In experiments on TmAu3 (Pmmn), a = 5.068, b = 6.03, c = 4.93 Å (diffraction, on the paper's own axes). Calculations on TmAu3 [Pmmn] with r2SCAN+rVV10 yield a lattice constant a of 4.937 Å, a lattice constant b of 6.012 Å and a lattice constant c of 5.067 Å.

In experiments on SnO2 (P42/mnm), a = 4.737, c = 3.186 Å (rutile, 298 K). Calculations on rutile SnO2 with vdW-DF2 yield a lattice constant a of 4.897 Å and a lattice constant c of 3.298 Å.

Experiment gives TbB2 (P6/mmm) a = 3.29, c = 3.878 Å (AlB2 type). Calculations on AlB2-type TbB2 with HSEsol yield a lattice constant a of 3.279 Å and a lattice constant c of 3.861 Å.

Experimentally, La3Se4 (I-43d) has a = 9.06 Å (diffraction). With HSE06+D3, we obtain for La3Se4 [I-43d] a lattice constant a of 8.894 Å.

In experiments on Fe3Si (Fm-3m), a = 5.65 Å (cubic AlFe3-type, powder, 300 K, X-ray diffraction). Calculations on gupeiite (Fe3Si) with r2SCAN+D3 yield a lattice constant a of 5.593 Å.

With LC-ωPBE, we obtain for MgAl2O4 spinel [Fd-3m] (on the r2SCAN structure) a computed band gap of 12.8 eV.

In experiments on Fe2Mo3O8 (P63mc), the ordered moment is 4.6 μB (for Fe, 4.2 K, neutron powder diffraction). Calculations on kamiokite (Fe2Mo3O8) with MS2 yield a spin moment of Fe of 3.35 μB and a spin moment of Mo of 0.02 μB.

As measured, SrCl2 (Fm-3m) has a shear modulus of 16.1 GPa (fluorite), a Poisson's ratio of 0.292, a C11 of 70.2 GPa and a C12 of 16.4 GPa. Calculations on fluorite-type SrCl2 [Fm-3m] with DFT (r2SCAN) yield an isotropic shear modulus of 15.1 GPa, an isotropic Young's modulus of 40.0 GPa, an isotropic Poisson's ratio of 0.323, an elastic constant C11 of 74.0 GPa, an elastic constant C12 of 19.4 GPa and an elastic constant C13 of 19.4 GPa.